Calculated properties

MgSc2Cu (P4/mmm) by HSE03+SOC => density of states within about 0.2 eV of the Fermi energy 0.512 states/eV per atom, average Fermi velocity 4.663 10⁵ m/s
MoSi2-type Au2Al (I4/mmm), +3% biaxial strain in the (110) plane by EAM (force field) => energy difference ΔE with respect to the unstrained lattice 14.85 meV per atom, average in-plane normal stress (+ tensile, − compressive) 4.202 GPa
NbMo2Al (Ama2) by DFT (r2SCAN) => resistivity ρ at 300 K 94.8 micro-ohm cm
Rb2ZrF6 (rubidium hexafluorozirconate) (Fm-3m) by hybrid DFT (HSE06) => atomic volume 20.2 Å3/atom; vs measured: Rb2ZrF6 (P-3m1): volume = 17.60 Å³/atom (diffraction)